Calculated properties

WP (tungsten phosphide) (space group P-6m2, no. 187), under biaxial strain of +3% in the (0001) plane
functional: DFT-PBE
mean atomic volume: 15 Å^3/atom
lab value: unstrained WP (Pnma): volume 14.39 Å³/atom (diffraction)